Simulation summary

| compound | space group | system | method | remark | result | measured |
|---|---|---|---|---|---|---|
| indium(III) antimonide | Pmmn | - | DFT-PBE | - | V/N 28.3 A^3/atom | InSb (F-43m): volume = 34.12 Å³/atom (diffraction) |
| Li-La-Bi compound Li3LaBi2 | P-3m1 | -2% biaxial strain in the (0001) plane | PBE+D3(BJ) | without LO-TO splitting | top zone-centre optical mode 407 cm^-1 | - |
| Ti3ReS8 (titanium rhenium sulfide) | P-6m2 | at 0.5 GPa | PBE+D3(BJ) | doubtful | D(E) averaged from about 0.4 eV below to about 0.4 eV above EF 0.410 states/eV per atom; degree of spin polarisation around EF 4.80 % | - |
| In2PAs | P-4m2 | +2.25% biaxial strain in the (001) plane | PET-OMat-S (machine-learned potential) | - | V/N 28.6 A^3/atom | - |
| wurtzite gallium(III) nitride | - | - | DFT (LDA) | - | V/N 11.5 A^3/atom | volume = 11.52 Å³/atom (diffraction) |
| platinum(IV) oxide | - | two-dimensional (2D) nanosheet | DFT (LDA) | - | mean in-plane stiffness (2D Young's modulus) 141.8 N/m | - |
| Hf3Se5Te | - | sheet, +1.6% uniaxial strain along a shortest lattice vector | DFT-PBE | - | VBM depth below vacuum 5.33 eV | - |
| Zn4GeSiO8 | I-4 | - | DFT-PBEsol | - | VRH shear modulus G 40.98 GPa; aggregate Young's modulus Y (VRH) 111.3 GPa; elastic stiffness constant C11 160.8 GPa; elastic stiffness constant C12 115.6 GPa; elastic stiffness constant C13 113.3 GPa | - |
| W3MoSe4Te4 | Pmm2 | +1.5% biaxial strain in the (010) plane | PBE+D3(BJ) | - | longest Mo–neighbour distance in the first coordination sphere 2.725 angstrom; strain along the (010) plane normal -0.713 % | - |
| Au-Ag compound Au5Ag | P2/m | - | DFT-PBEsol | - | D(E) averaged from about 0.2 eV below to about 0.2 eV above EF 0.270 states/eV per atom | - |
| YScO3 | I4/mcm | - | DFT-PBEsol | - | formation energy per atom -3.47 eV/atom | - |
| In-W compound InW3 | Fm-3m | - | DFT-PBEsol | - | V/N 16.6 A^3/atom | - |
| In2SbAs | I-42m | - | DFT-PBE | - | volumetric mass density 5.377 g/cm³; average nearest-neighbor distance 2.736 angstrom; unit-cell parameter a 6.417 angstrom; unit-cell parameter c 25.58 angstrom | - |
| Ge2ZrTiO6 | I4mm | at 15 GPa | DFT-PBEsol | - | unit-cell parameter a 5.313 angstrom; unit-cell parameter c 8.202 angstrom; volumetric mass density 5.456 g/cm³; average nearest-neighbor distance 1.924 angstrom; relative volume variation -12.31 % | - |
| purple plague (AuAl2) | Fm-3m | -1.6% uniaxial strain along [001] | DFT-PBE | - | V/N 18.5 A^3/atom | unstrained AuAl2 (Fm-3m): volume = 18.00 Å³/atom (diffraction) |
| In2GaAlO6 (indium gallium aluminum oxide) | P-6m2 | at 4 GPa | DFT (LDA) | - | softest optical mode frequency at q = 0 (negative if unstable) 90.40 cm^-1 | - |
| V2S3Se | P-6m2 | +1.5% biaxial strain in the (0001) plane | PBE+D3(BJ) | - | magnetic moment per atom 0.27 μB per atom | - |
| CuAu-I ordered InGaAs2 | P-4m2 | - | DFT (LDA) | doubtful | elastic stiffness constant C13 52.19 GPa; elastic stiffness constant C33 99.92 GPa; elastic stiffness constant C44 44.32 GPa | - |
| YSc2InN4 (yttrium scandium indium nitride) | I-4m2 | -2% biaxial strain in the (001) plane | DFT-PBE | - | strain along the (001) plane normal 1.487 % | - |
| BaSrTiRuO6 | P4mm | -2.25% biaxial strain in the (110) plane | LAK | doubtful | magnetic moment per atom 0.20 μB per atom | - |
| cadmium metastannate | R32 | +3% biaxial strain in the (11-20) plane | PBE0@PBE | - | calculated Eg (direct) 2.380 eV | unstrained CdSnO3 (Pnma): optical gap = 3.0 eV (at an unstated temperature) |
| Zn3SSe2 | Cmc2_1 | -3% biaxial strain in the (100) plane | GLLB-SC | - | calculated energy band gap 2.89 eV | - |
| In7AlP2As6 | Pm | - | DFT-PBE | - | unit-cell parameter a 8.600 angstrom; b 4.289 angstrom; unit-cell parameter c 12.13 angstrom; volumetric mass density 4.981 g/cm³; average nearest-neighbor distance 2.588 angstrom; β (conventional cell) 90.00 deg | - |
| Cu2In2S3Se | C2 | - | PET-OMat-S (machine-learned potential) | - | V/N 22.6 A^3/atom | - |